{"formula": "InGa5P3As3", "sg": "P3m1", "case": "at 4.5 GPa", "xc": "PBE", "length of lattice vector a [Å]": 3.952, "c-axis length [Å]": 19.41, "crystal density [g/cc]": 4.941, "mean nearest-neighbour (NN) spacing [Å]": 2.386}
{"formula": "HgTe", "sg": "F-43m", "case": "at 2 GPa", "xc": "PBE", "length of lattice vector a [Å]": 6.533, "crystal density [g/cc]": 7.817, "mean nearest-neighbour (NN) spacing [Å]": 2.829, "d_min(Hg–first shell) [Å]": 2.829, "distance from mercury to the furthest atom in its first coordination sphere [Å]": 2.829, "relative volume change [%]": -4.925, "experiment": "HgTe (F-43m) at ambient pressure: a = 6.453 Å, density 8.079 g/cm³ (single crystal, 290 K)"}
{"formula": "wurtzite-derived ZnSiN2", "case": "+0.5% [100] uniaxial strain", "xc": "r2SCAN", "length of lattice vector a [Å]": 5.264, "b lattice parameter [Å]": 6.246, "c-axis length [Å]": 5.022, "crystal density [g/cc]": 4.887, "mean nearest-neighbour (NN) spacing [Å]": 1.814, "d_min(N–first shell) [Å]": 1.735, "experiment": "ZnSiN2 (Pna21): a = 5.246, b = 6.28, c = 5.022 Å (powder XRD, on the paper's own axes)"}
{"formula": "W2MoSi6", "sg": "C222", "case": "+0.5% isotropic strain within the (001) plane", "xc": "PBE", "length of lattice vector a [Å]": 4.640, "b lattice parameter [Å]": 8.045, "c-axis length [Å]": 6.615, "crystal density [g/cc]": 8.503, "mean nearest-neighbour (NN) spacing [Å]": 2.571, "d_min(Si–first shell) [Å]": 2.564}
{"formula": "Al4P2BiSb", "sg": "Pmm2", "case": "-2.4% [010] uniaxial strain", "xc": "PBEsol", "length of lattice vector a [Å]": 4.136, "b lattice parameter [Å]": 8.068, "c-axis length [Å]": 5.932, "crystal density [g/cc]": 4.199, "mean nearest-neighbour (NN) spacing [Å]": 2.470, "d_min(Bi–first shell) [Å]": 2.662}
{"formula": "MgCdGa", "sg": "I-4m2", "xc": "PBEsol", "remark": "doubtful", "length of lattice vector a [Å]": 4.823, "c-axis length [Å]": 5.871, "mean distance d_avg of the 6 nearest atoms from the Ga site [Å]": 2.860}
{"formula": "In2BrI", "sg": "Cm", "case": "-1% biaxial strain in the (001) plane", "xc": "LDA", "length of lattice vector a [Å]": 14.96, "b lattice parameter [Å]": 4.501, "c-axis length [Å]": 12.92, "crystal density [g/cc]": 5.905, "mean nearest-neighbour (NN) spacing [Å]": 3.061, "d_min(Br–first shell) [Å]": 2.983}
{"formula": "AlBP2", "sg": "P-3m1", "case": "at 1.5 GPa", "xc": "PBE+D3(BJ)", "length of lattice vector a [Å]": 3.235, "c-axis length [Å]": 12.40, "crystal density [g/cc]": 2.947, "mean nearest-neighbour (NN) spacing [Å]": 2.102, "d_min(B–first shell) [Å]": 1.925, "distance from boron to the furthest atom in its first coordination sphere [Å]": 1.925}
{"formula": "ordered Cd0.8Hg0.2S0.4Te0.6", "sg": "Cm", "xc": "PBE", "length of lattice vector a [Å]": 14.92, "b lattice parameter [Å]": 4.503, "c-axis length [Å]": 11.00, "crystal density [g/cc]": 5.695, "mean nearest-neighbour (NN) spacing [Å]": 2.662, "β (conventional cell) [degrees]": 120.0}
{"formula": "2H-WSe2", "case": "-2% isotropic strain within the (0001) plane", "xc": "PBE+D3(BJ)", "length of lattice vector a [Å]": 3.212, "c-axis length [Å]": 12.88, "crystal density [g/cc]": 9.869, "mean nearest-neighbour (NN) spacing [Å]": 2.523, "d_min(Se–first shell) [Å]": 2.523, "distance from selenium to the furthest atom in its first coordination sphere [Å]": 2.523, "experiment": "unstrained WSe2 (2H hexagonal, P63/mmc): a = 3.282, c = 12.96 Å (quoted from earlier work); unstrained WSe2 (P63/mmc): density 9.2 g/cm³"}
{"formula": "TiSi2C3", "sg": "P3m1", "xc": "PBEsol", "length of lattice vector a [Å]": 3.147, "c-axis length [Å]": 15.64, "crystal density [g/cc]": 3.469, "mean nearest-neighbour (NN) spacing [Å]": 1.910, "d_min(C–first shell) [Å]": 1.862, "distance from carbon to the furthest atom in its first coordination sphere [Å]": 2.070}
{"formula": "Nb3AsP2", "sg": "C2", "case": "+2.4% isotropic strain within the (100) plane", "xc": "r2SCAN", "length of lattice vector a [Å]": 4.749, "b lattice parameter [Å]": 11.83, "c-axis length [Å]": 7.721, "crystal density [g/cc]": 6.746, "mean nearest-neighbour (NN) spacing [Å]": 2.562, "distance from arsenic to the furthest atom in its first coordination sphere [Å]": 2.667}